{"formula": "HfSe₂Te₂Zr", "sg": "#6", "xc": "optB88-vdW", "cell volume per atom [A^3/atom]": 29}
{"formula": "ordered Sn₀.₅Ge₀.₅N", "sg": "#46", "xc": "MACE-MPA-0 (machine-learned potential)", "cell volume per atom [A^3/atom]": 14}
{"formula": "GaInSSe", "sg": "#160", "xc": "r2SCAN+D3(BJ)", "cell volume per atom [A^3/atom]": 25}
{"formula": "PTa", "sg": "#109", "xc": "r²SCAN", "cell volume per atom [A^3/atom]": 16}
{"formula": "C₃Hf₂Zr", "sg": "#71", "xc": "PBEsol", "cell volume per atom [A^3/atom]": 12}
{"formula": "Ir", "xc": "PBEsol", "cell volume per atom [A^3/atom]": 14, "measured": "volume 14.15 Å³/atom (diffraction)"}
{"formula": "matlockite-type BaFI", "sg": "P4/nmm", "xc": "PET-MAD-S 1.6 (machine-learned potential)", "cell volume per atom [A^3/atom]": 29, "measured": "volume 28.74 Å³/atom (diffraction)"}
{"formula": "ordered Al₀.₇₅Ga₀.₂₅As", "sg": "#215", "xc": "PBEsol", "cell volume per atom [A^3/atom]": 23}
{"formula": "YSc2GaN4", "sg": "Pmm2", "xc": "PBEsol", "cell volume per atom [A^3/atom]": 12}
{"formula": "As₂CaGa₂", "sg": "#166", "xc": "PET-OMat-S (machine-learned potential)", "cell volume per atom [A^3/atom]": 24}
{"formula": "O₄SiZr", "sg": "#5", "xc": "PET-OMat-S (machine-learned potential)", "cell volume per atom [A^3/atom]": 24, "measured": "O4SiZr (I41/amd): volume 10.90 Å³/atom (diffraction)"}
{"formula": "Al₂B₃GaP₆", "sg": "#8", "xc": "PBE", "cell volume per atom [A^3/atom]": 16}
{"formula": "CaGa₂", "sg": "#194", "xc": "PBE", "cell volume per atom [A^3/atom]": 22}
{"formula": "MoO₁₆V₄W", "sg": "#5", "xc": "r²SCAN", "cell volume per atom [A^3/atom]": 13}
{"formula": "ordered Zn₀.₅Hg₀.₅Te", "sg": "#8", "xc": "r²SCAN", "cell volume per atom [A^3/atom]": 32}
{"formula": "In2AlGaS2Se2", "sg": "Pm", "xc": "PBE+D3(BJ)", "cell volume per atom [A^3/atom]": 25}
{"formula": "ordered InSb₀.₂₅As₀.₇₅", "sg": "#215", "xc": "r2SCAN+D4", "cell volume per atom [A^3/atom]": 30}
{"formula": "S₂Se", "sg": "#5", "xc": "LDA", "cell volume per atom [A^3/atom]": 21}
{"formula": "Al₆AsP₂Sb₃", "sg": "#25", "xc": "PBE", "cell volume per atom [A^3/atom]": 26}
{"formula": "HgTe", "sg": "P3221", "xc": "SevenNet-l3i5+D3(BJ) (machine-learned potential)", "cell volume per atom [A^3/atom]": 30, "measured": "HgTe (F-43m): volume 33.70 Å³/atom (diffraction)"}
{"formula": "SSeSn", "sg": "#109", "xc": "PBEsol", "cell volume per atom [A^3/atom]": 25}
{"formula": "Cd2HgZn2Se3S2", "sg": "Cm", "xc": "PBE", "cell volume per atom [A^3/atom]": 26}
{"formula": "HfTiO4", "sg": "P2/c", "xc": "AM05", "cell volume per atom [A^3/atom]": 13}
{"formula": "GeHfO₄", "sg": "#46", "xc": "PBE", "cell volume per atom [A^3/atom]": 27, "measured": "GeHfO4 (I41/a): volume 10.34 Å³/atom (diffraction)"}